formula & symmetry & system & method & remark & volume [Å³ per atom] & lab value \\
\hline
CrNbN2 & P4/mmm & - & PET-OMat-S (machine-learned potential) & - & 10.1 & - \\
AlCuNi & F-43m & - & PET-OMat-S (machine-learned potential) & - & 14.3 & - \\
Zn2CdMg2O5 & R3m & +1% uniaxial strain along [11-20] & PBE & - & 13.2 & - \\
ZnMn & Pm-3m & - & LDA & not the ground state & 12.2 & - \\
HfTi3N4 & R-3m & -1% uniaxial strain along [0001] & GFN1-xTB (tight binding) & - & 9.4 & - \\
Sc3GaN4 & C2/c & - & PBEsol & - & 10.8 & - \\
ZrS2 & P-3m1 & - & PET-OMat-S+D3(BJ) (machine-learned potential) & - & 21.8 & - \\
fcc Cu & - & +3% uniaxial strain along [111] & GFN1-xTB (tight binding) & - & 14.1 & unstrained Cu (Fm-3m): volume 11.50 Å³/atom (diffraction) \\
NaLaRu2O6 & I-42m & -1.6% biaxial strain in the (001) plane & PBE & - & 11.7 & - \\
Al2CuCo & P4/mmm & +0.75% uniaxial strain along [100] & SevenNet-0 (machine-learned potential) & - & 12.6 & - \\
ZnTi & R-3m & - & MACE-MPA-0 (machine-learned potential) & - & 16.1 & - \\
27R-SiC & - & -0.75% uniaxial strain along [1-100] & PBE & - & 10.4 & unstrained SiC (27-layer polytype, R3m): volume 10.34 Å³/atom (diffraction) \\
CrPtO2 & C2/m & +1.5% uniaxial strain along [001] & PBE & - & 11.3 & - \\
In3Sc4N7 & C2/m & -1% uniaxial strain along [010] & SevenNet-l3i5 (machine-learned potential) & - & 12.2 & - \\
Ti2ZrHfO8 & Pm & +2% biaxial strain in the (001) plane & MACE-MPA-0+D3(BJ) (machine-learned potential) & - & 11.8 & - \\
Ta3NbCo8 & R3m & no spin & PBEsol & - & 12.2 & - \\